When YMoO₃ (Pnma, No. 62) is calculated with DFT-HSE06 (remark: not the ground state), the net magnetic moment is 0.60 μB/atom. When SnSTe (P3̄m1, No. 164) is calculated with r2SCAN+rVV10, the density is 5.586 g/cm³, the mean distance to the nearest neighbour is 2.769 Å, the lattice constant a is 3.877 Å, the lattice constant c is 12.71 Å and the mean distance from the Sn site to its 6 nearest neighbours is 2.769 Å. When SnWS4 (P1) is calculated with BEEF-vdW (remark: doubtful: it relaxed to a cell whose proportions differ from the given one's by over 8%), the volume is 23.3 Å³/atom. We ran HSEsol on ordered HgSe₀.₇₅S₀.₂₅ (Amm2, No. 38) (under 3 GPa) and found that its computed smallest direct gap is 0.151 eV. In the lab, unstrained Sc2O3 (Ia-3) shows an electronic permittivity of 4 (square of refractive index) and a refractive index of 1.9943 (single crystal, at 589.3 nm, small-prism refractometry). We ran DFT-PBEsol on B-type Sc₂O₃ (C2/m, No. 12) (+1.5% axial strain along [001] at fixed cross-section) and found that its lowest optical phonon at the zone centre (negative if imaginary) is 111.3 cm⁻¹, its mean electronic relative permittivity is 5.066 and its long-wavelength refractive index (mean over directions) is 2.251. When La2TiNbGe2 (P-4m2) (+1% biaxial strain in the (001) plane) is calculated with PBEsol+DMFT, the largest lasting moment of a d shell in the paramagnet is 0.228 μB, the largest instantaneous moment of a d shell is 1.766 μB and the mass enhancement of the quasiparticles is 1.087. We ran DFT-r2SCAN on YSi2NbO8 (I-4) and found that its density is 5.077 g/cm³, its mean distance to the nearest neighbour is 1.733 Å, its lattice constant a is 4.734 Å, its lattice constant c is 10.68 Å and its mean distance from the Y site to its 8 nearest neighbours is 2.311 Å. When H (I4/mmm, No. 139) is calculated with HSE06+D3 (remark: doubtful: two programs disagree under rVV10), the lattice constant a is 3.172 Å, the lattice constant c is 4.195 Å, the mean distance to the nearest neighbour is 0.744 Å, the shortest distance from H to its first shell of neighbours is 0.744 Å and the longest distance from H to its first shell of neighbours is 0.744 Å. When ordered MgS₀.₆Se₀.₂Te₀.₂ (Imm2, No. 44) (under 2 GPa) is calculated with DFT-r2SCAN, the static dielectric constant is 6.5. When ZrNi₆Al (P4/mmm, No. 123) is calculated with DFT-PBEsol, the bulk modulus is 198 GPa. When Sc₃Ni₂Zn (P4/mmm, No. 123) (+2.4% (100) biaxial strain, out-of-plane dimension fixed) is calculated with DFT-HSE06, the lowest optical phonon at the zone centre (negative if imaginary) is 84.74 cm⁻¹. When InGa2BPN3 (Cm) is calculated with DFT-r2SCAN, the lowest optical phonon at the zone centre (negative if imaginary) is -496.9 cm⁻¹. When RuPtCuAl₃ (Amm2, No. 38) is calculated with HISS+SOC, the volume is 13.7 Å³/atom. We ran DFT-PBEsol on ordered Cs₀.₅K₁.₅AuSb (Pm, No. 6) (remark: doubtful) and found that its hole mass (harmonic mean over directions) is 1.839 m_e. When Cu₅Si (P6̄2m, No. 189) is calculated with DFT-r2SCAN, the computed band gap is 0.00 eV. We ran DFT (LDA) on Li₂TiN₂ (P3̄m1, No. 164) (at the lattice parameters of Li₂HfN₂) and found that its computed band gap is 1.04 eV.